At the PBEsol level, ordered Mg0.5Zn0.5S (P-4m2, no. 115) shows an orientation-averaged phonon thermal conductivity at 300 K of 16.68 W m-1 K-1, a lattice thermal conductivity perpendicular to the c axis at 300 K of 17.92 W m-1 K-1, a κ_L,c(300 K) of 14.20 W m-1 K-1 and a direction-averaged lattice contribution to the thermal conductivity at 300 K with every element isotopically pure of 17.40 W m-1 K-1. As measured, unstrained B6P (R-3m) has a thermal conductivity of 0.38 W/(cm K), or 38 W/(m K) (polycrystal, 298 K, impure oligocrystalline sample). As measured, unstrained B6P (boron carbide type, R-3m) has a thermal conductivity of 38 W/(m K) (polycrystal, 300 K). According to PET-OMat-S (machine-learned potential), B6P (R-3m) (-1.2% biaxial strain in the (0001) plane) has an orientation-averaged phonon thermal conductivity at 300 K of 199.4 W m-1 K-1, a lattice thermal conductivity perpendicular to the c axis at 300 K of 209.8 W m-1 K-1, a κ_L,c(300 K) of 178.5 W m-1 K-1 and a direction-averaged lattice contribution to the thermal conductivity at 300 K with every element isotopically pure of 227.6 W m-1 K-1. According to PET-OMat-S (machine-learned potential), O3-NaScO2 (at 4 GPa) (remark: doubtful) has an orientation-averaged phonon thermal conductivity at 300 K of 13.22 W m-1 K-1, a lattice thermal conductivity perpendicular to the c axis at 300 K of 16.52 W m-1 K-1, a κ_L,c(300 K) of 6.637 W m-1 K-1 and a direction-averaged lattice contribution to the thermal conductivity at 300 K with every element isotopically pure of 13.23 W m-1 K-1. As measured, unstrained ZnS (F-43m) has a thermal conductivity of 27 W/(m K) (300 K). As measured, unstrained ZnS (cubic, F-43m) has a thermal conductivity of 0.27 W/(cm K) (300 K). As measured, unstrained ZnS (zincblende, F-43m) has a thermal conductivity of 26.4 W/(m K) (273 K, natural mineral). According to PET-MAD-S 1.6 (machine-learned potential), zinc-blende ZnS (F-43m) (-0.5% uniaxial strain along [111]) has an orientation-averaged phonon thermal conductivity at 300 K of 44.03 W m-1 K-1, a lattice thermal conductivity perpendicular to the c axis at 300 K of 45.49 W m-1 K-1, a κ_L,c(300 K) of 41.10 W m-1 K-1 and a direction-averaged lattice contribution to the thermal conductivity at 300 K with every element isotopically pure of 50.55 W m-1 K-1. At the PET-OMat-S (machine-learned potential) level, YBi2O4I (P4/mmm, no. 123) shows an orientation-averaged phonon thermal conductivity at 300 K of 4.515 W m-1 K-1, a lattice thermal conductivity perpendicular to the c axis at 300 K of 6.286 W m-1 K-1, a κ_L,c(300 K) of 0.972 W m-1 K-1 and a direction-averaged lattice contribution to the thermal conductivity at 300 K with every element isotopically pure of 4.515 W m-1 K-1. At the PET-OMAD-S (machine-learned potential) level, rock-salt calcium selenide (at 4 GPa) shows an orientation-averaged phonon thermal conductivity at 300 K of 22.42 W m-1 K-1 and a direction-averaged lattice contribution to the thermal conductivity at 300 K with every element isotopically pure of 24.41 W m-1 K-1. According to PBEsol, B2PN (Pmc2_1, no. 26) has an orientation-averaged phonon thermal conductivity at 300 K of 148.9 W m-1 K-1 and a direction-averaged lattice contribution to the thermal conductivity at 300 K with every element isotopically pure of 158.9 W m-1 K-1. At the PET-MAD-S 1.6 (machine-learned potential) level, B3 beryllium sulfide (+2.4% uniaxial strain along [111]) shows an orientation-averaged phonon thermal conductivity at 300 K of 133.4 W m-1 K-1, a lattice thermal conductivity perpendicular to the c axis at 300 K of 137.9 W m-1 K-1, a κ_L,c(300 K) of 124.4 W m-1 K-1 and a direction-averaged lattice contribution to the thermal conductivity at 300 K with every element isotopically pure of 143.2 W m-1 K-1. At the PET-OMAD-S+D3(BJ) (machine-learned potential) level, beryllium telluride (BeTe) (F-43m, no. 216) shows an orientation-averaged phonon thermal conductivity at 300 K of 100.0 W m-1 K-1 and a direction-averaged lattice contribution to the thermal conductivity at 300 K with every element isotopically pure of 180.0 W m-1 K-1. At the PBEsol level, rock-salt strontium sulfide shows an orientation-averaged phonon thermal conductivity at 300 K of 12.73 W m-1 K-1 and a direction-averaged lattice contribution to the thermal conductivity at 300 K with every element isotopically pure of 12.84 W m-1 K-1. At the PET-MAD-S 1.6 (machine-learned potential) level, MgBe2N2 (P-3m1, no. 164) shows an orientation-averaged phonon thermal conductivity at 300 K of 37.04 W m-1 K-1, a lattice thermal conductivity perpendicular to the c axis at 300 K of 42.65 W m-1 K-1, a κ_L,c(300 K) of 25.80 W m-1 K-1 and a direction-averaged lattice contribution to the thermal conductivity at 300 K with every element isotopically pure of 38.89 W m-1 K-1. According to PET-OMAD-S (machine-learned potential), β-strontium cyanamide (-0.8% biaxial strain in the (0001) plane) has an orientation-averaged phonon thermal conductivity at 300 K of 9.915 W m-1 K-1, a lattice thermal conductivity perpendicular to the c axis at 300 K of 9.778 W m-1 K-1, a κ_L,c(300 K) of 10.19 W m-1 K-1 and a direction-averaged lattice contribution to the thermal conductivity at 300 K with every element isotopically pure of 9.957 W m-1 K-1. When InP (cubic, F-43m) at ambient pressure is measured, the thermal conductivity is 70 W/(m K). According to PBEsol, indium phosphide (InP) (at 6 GPa) has an orientation-averaged phonon thermal conductivity at 300 K of 44.55 W m-1 K-1 and a direction-averaged lattice contribution to the thermal conductivity at 300 K with every element isotopically pure of 44.99 W m-1 K-1. When VFeSb (half-Heusler, F-43m) at ambient pressure is measured, the thermal conductivity is 13 W/(m K) (298 K). According to PET-MAD-S 1.6 (machine-learned potential), cubic VFeSb (at 8 GPa) has an orientation-averaged phonon thermal conductivity at 300 K of 24.83 W m-1 K-1 and a direction-averaged lattice contribution to the thermal conductivity at 300 K with every element isotopically pure of 25.11 W m-1 K-1. At the PBEsol level, CaMg2As2 (P-3m1, no. 164) shows an orientation-averaged phonon thermal conductivity at 300 K of 5.815 W m-1 K-1, a lattice thermal conductivity perpendicular to the c axis at 300 K of 6.071 W m-1 K-1, a κ_L,c(300 K) of 5.302 W m-1 K-1 and a direction-averaged lattice contribution to the thermal conductivity at 300 K with every element isotopically pure of 5.882 W m-1 K-1. At the PET-OMAD-S (machine-learned potential) level, Ca2AsI (R-3m, no. 166) shows an orientation-averaged phonon thermal conductivity at 300 K of 1.777 W m-1 K-1, a lattice thermal conductivity perpendicular to the c axis at 300 K of 2.066 W m-1 K-1, a κ_L,c(300 K) of 1.201 W m-1 K-1 and a direction-averaged lattice contribution to the thermal conductivity at 300 K with every element isotopically pure of 1.785 W m-1 K-1. In experiments on unstrained CuAlO2 (delafossite, R-3m), the thermal conductivity is 3.5 W/(m K) (298 K) and the thermal conductivity is 3.5 W/(m K) (298 K, bulk material). At the PET-OMat-S (machine-learned potential) level, 3R-cuprous aluminate (-3% biaxial strain in the (0001) plane) shows an orientation-averaged phonon thermal conductivity at 300 K of 70.12 W m-1 K-1, a lattice thermal conductivity perpendicular to the c axis at 300 K of 66.62 W m-1 K-1, a κ_L,c(300 K) of 77.12 W m-1 K-1 and a direction-averaged lattice contribution to the thermal conductivity at 300 K with every element isotopically pure of 71.12 W m-1 K-1. When PbSe (Fm-3m) is measured, the thermal conductivity is 1.7 W/(m K) (cubic, single crystal, 300 K). According to PBEsol, clausthalite (lead selenide) has an orientation-averaged phonon thermal conductivity at 300 K of 1.908 W m-1 K-1 and a direction-averaged lattice contribution to the thermal conductivity at 300 K with every element isotopically pure of 1.918 W m-1 K-1. Experiment gives SiO2 (P3121) a thermal conductivity of 6.2 W/(m K) (in the basal plane, 295 K, beam-offset frequency-domain thermoreflectance) and a thermal conductivity of 10.4 W/(m K) (single crystal, along c, 300 K, TPRC recommended value from compiled measurements). Experiment gives SiO2 (amorphous, fused quartz glass) a thermal conductivity of 1.4 W/(m K). According to PET-OMat-S (machine-learned potential), β-cristobalite silica (I-42d, no. 122) has an orientation-averaged phonon thermal conductivity at 300 K of 12.96 W m-1 K-1, a lattice thermal conductivity perpendicular to the c axis at 300 K of 13.53 W m-1 K-1, a κ_L,c(300 K) of 11.83 W m-1 K-1 and a direction-averaged lattice contribution to the thermal conductivity at 300 K with every element isotopically pure of 12.99 W m-1 K-1. According to PET-OMAD-S (machine-learned potential), rutile zinc fluoride (P4_2/mnm, no. 136) (+3% biaxial strain in the (001) plane) has an orientation-averaged phonon thermal conductivity at 300 K of 5.703 W m-1 K-1, a lattice thermal conductivity perpendicular to the c axis at 300 K of 4.679 W m-1 K-1, a κ_L,c(300 K) of 7.752 W m-1 K-1 and a direction-averaged lattice contribution to the thermal conductivity at 300 K with every element isotopically pure of 5.750 W m-1 K-1. As measured, unstrained ZnSe (F-43m) has a thermal conductivity of 18 W/(m K) (300 K, CVD material) and a thermal conductivity of 18 W/(m K) (polycrystal, CVD). According to PBEsol, zinc selenide (ZnSe) (+1% uniaxial strain along [001]) has an orientation-averaged phonon thermal conductivity at 300 K of 19.30 W m-1 K-1, a lattice thermal conductivity perpendicular to the c axis at 300 K of 19.10 W m-1 K-1, a κ_L,c(300 K) of 19.70 W m-1 K-1 and a direction-averaged lattice contribution to the thermal conductivity at 300 K with every element isotopically pure of 20.29 W m-1 K-1. Measurements on unstrained C (diamond, Fd-3m) find a thermal conductivity of 2000 W/(m K) (type I), a thermal conductivity of 2000 W/(m K) and a thermal conductivity of 2000 W/(m K) (293 K). According to PET-OMAD-S+D3(BJ) (machine-learned potential), diamond (carbon) (+2% biaxial strain in the (001) plane) has an orientation-averaged phonon thermal conductivity at 300 K of 1793 W m-1 K-1, a lattice thermal conductivity perpendicular to the c axis at 300 K of 1805 W m-1 K-1, a κ_L,c(300 K) of 1767 W m-1 K-1 and a direction-averaged lattice contribution to the thermal conductivity at 300 K with every element isotopically pure of 2421 W m-1 K-1. In the lab, CaMg2Sb2 (P-3m1) at ambient pressure shows a thermal conductivity of 4.55 W/(m K) (polycrystal, 295 K, laser flash). According to PET-OMAD-S (machine-learned potential), CaMg2Sb2 (P-3m1, no. 164) (at 2 GPa) has an orientation-averaged phonon thermal conductivity at 300 K of 6.013 W m-1 K-1, a lattice thermal conductivity perpendicular to the c axis at 300 K of 5.876 W m-1 K-1, a κ_L,c(300 K) of 6.285 W m-1 K-1 and a direction-averaged lattice contribution to the thermal conductivity at 300 K with every element isotopically pure of 6.084 W m-1 K-1. According to PET-MAD-S 1.6 (machine-learned potential), Ga2AlN3 (I-4m2) has an orientation-averaged phonon thermal conductivity at 300 K of 119.5 W m-1 K-1, a lattice thermal conductivity perpendicular to the c axis at 300 K of 134.0 W m-1 K-1 and a direction-averaged lattice contribution to the thermal conductivity at 300 K with every element isotopically pure of 131.6 W m-1 K-1.